When In$_3$AlAs$_4$ (P3m1) is calculated with MACE-MPA-0+D3(BJ) (machine-learned potential), the formation energy is -0.22 eV atom⁻¹.
We ran PBE on CuAlTi$_2$O$_6$ (R3) (-2% uniaxial strain parallel to [1-100]) (remark: without LO-TO splitting) and found that its highest phonon wavenumber at q = 0 (without LO–TO splitting) is 700 cm⁻¹.
We ran LDA on PbGeO2 (Cm) (at 2 GPa) and found that its directional harmonic mean hole mass ⟨1/m$_h$*⟩⁻¹ is 2.577 m0.
When MgScYO$_4$ (Aem2) (under 6 GPa) is calculated with r2SCAN (remark: doubtful), the directional harmonic mean hole mass ⟨1/m$_h$*⟩⁻¹ is 2.666 m0.
When CdZnS2 (P3m1) (+3% uniaxial strain along [11-20], other dimensions held) is calculated with PBE, the directional harmonic mean hole mass ⟨1/m$_h$*⟩⁻¹ is 0.384 m0, the strain energy is 4.753 meV/atom and the uniaxial stress σ (positive in tension) is 2.460 GPa.
When 1T-HfSe$_2$ (P-3m1) (under biaxial strain of +2% in the (0001) plane) is calculated with PBE+rVV10L, the V/N is 26.2 A^3/atom.
When In3Li5O4 (C2/m) (at 5 GPa) is calculated with PBE, the DOS within ~0.4 eV of E$_F$ is 0.122 states/eV per atom.
When CdZn$_7$S$_6$Te$_2$ (P3m1) (under biaxial strain of +1% in the (11-20) plane) is calculated with PET-OMAD-S (machine-learned potential), the strain energy is 1.546 meV/atom and the direction-averaged in-plane stress σ$_{ip}$ (positive for tension) is 1.118 GPa.
We ran LDA on W$_2$MoReS$_8$ (Pmm2) (+1.5% uniaxial strain parallel to [100]) and found that its calculated E$_g$ is 0.00 eV.
We ran HSE06 on Sr$_2$ZrRuO$_6$ (P4/mmm) (remark: not the ground state) and found that its largest single-site spin moment (m$_{max}$) is 1.531 μB.
When ZrO$_2$ (P4$_2$/nmc) is calculated with rigid-ion Morse (force field) (remark: doubtful), the E − E(Pbcn) is 71.55 meV/atom.
When beta-GeTe is calculated with HSE06, the calculated E$_g$ is 0.55 eV. As measured, GeTe (R3m) has an optical gap of 0.8 eV (crystalline, approximate absorption edge, probably Burstein-shifted above the true gap).
When InGaScAlSe$_6$ (R3) is calculated with SevenNet-0 (machine-learned potential) (remark: without LO-TO splitting), the highest phonon wavenumber at q = 0 (without LO–TO splitting) is 263 cm⁻¹.
When TiPtS4 (P-3m1) is calculated with rev-vdW-DF2, the V/N is 18.9 A^3/atom.
When nevskite (BiSe) (under biaxial strain of -3% in the (0001) plane) is calculated with PBE+D3(BJ), the V/N is 28.4 A^3/atom. In experiments on unstrained BiSe (Fm-3m), the volume is 26.87 Å³/atom (diffraction).
We ran PBE on In$_3$GaTe$_4$ (I422) (under biaxial strain of +3% in the (001) plane) and found that its strain energy is 5.762 meV/atom and its direction-averaged in-plane stress σ$_{ip}$ (positive for tension) is 1.048 GPa.
When InF3 (Fm-3m) (on the lattice of BiF3) is calculated with PW91, the DOS within ~0.2 eV of E$_F$ is 0.049 states/eV per atom.
We ran r2SCAN on CdHgS$_2$ (R3m) and found that its V/N is 25.7 A^3/atom.
We ran r2SCAN+D3(BJ) on HfTaSi$_2$O$_8$ (C2/m) (under biaxial strain of -0.75% in the (100) plane) and found that its V/N is 12.1 A^3/atom.
We ran PBE+D3(BJ) on ZnSe (P4/nmm) and found that its bulk modulus K is 31 GPa. Experimentally, ZnSe (F-43m) has a bulk modulus of 62.4 GPa.
When Ga$_3$AlO$_6$ (R3) is calculated with GW (G0W0 from PBE), the calculated E$_g$ is 4.90 eV. Measurements on Al0.5Ga1.5O3 (alloy, monoclinic beta, C2/m) find a band gap of 5.15 eV (film, XPS energy loss onset).
When SrCu2Ga (R-3m) (-1% uniaxial strain along [0001]) is calculated with PBEsol, the V/N is 20.1 A^3/atom. Experimentally, unstrained SrCu2Ga (R-3m) has a volume of 20.96 Å³/atom (diffraction).
When Li14Mn2O9 (P-3) is calculated with PBE+U, the largest single-site spin moment (m$_{max}$) is 4.460 μB.
When MnFePtNi$_9$ (Amm2) is calculated with PBEsol, the unit-cell parameter a is 3.526 Å, the cell length b is 5.007 Å, the unit-cell edge length c is 15.03 Å, the ρ$_{calc}$ is 10.44 g/cm^3 and the average nearest-neighbour interatomic distance is 2.456 Å.